formula & symmetry & measured & method & volume [Å³ per atom] \\
\hline
monoclinic TiFrCl₃ & C2/m & - & r²SCAN+U+rVV10 & 28.8 \\
BaPb(CO3)2 & C2/c & - & r²SCAN & 15.0 \\
Ta2NbIr3 & Imma & - & r²SCAN & 15.9 \\
cubic CrNa₆H₈ & Fm3̄m & - & r²SCAN & 13.6 \\
6H-PbI₂ & - & volume = 41.84 Å³/atom (diffraction) & r²SCAN+rVV10 & 42.4 \\
orthorhombic Am₂KFr₂Si₄O₁₄ & Cmmm & - & r²SCAN & 16.2 \\
Sr3In7Ga2 & Cmmm & - & r²SCAN & 27.9 \\
Sc5Mg2Ir2Au & P4/mbm & - & r²SCAN & 21.1 \\
tetragonal GaIn₄Ba₂Ge₃ & P4̄m2 & - & r²SCAN & 27.1 \\
La2Rh2Ga3 & C2/m & - & r²SCAN & 20.5 \\
rhombohedral ZrTb₃Na₃S₈ & R3̄m & - & r²SCAN & 23.8 \\
monoclinic Ca₄GeI₄ & C2/m & - & r²SCAN+rVV10 & 34.7 \\
Ba2SrS3 & Immm & - & r²SCAN+rVV10 & 30.9 \\
tetragonal ZnSc₂Ge₂ & P4/mbm & - & r²SCAN & 18.1 \\
orthorhombic Ag₃Sc & Pmmn & - & r²SCAN & 18.1 \\
Pd2Cu5Ag & I4/mmm & - & r²SCAN & 13.1 \\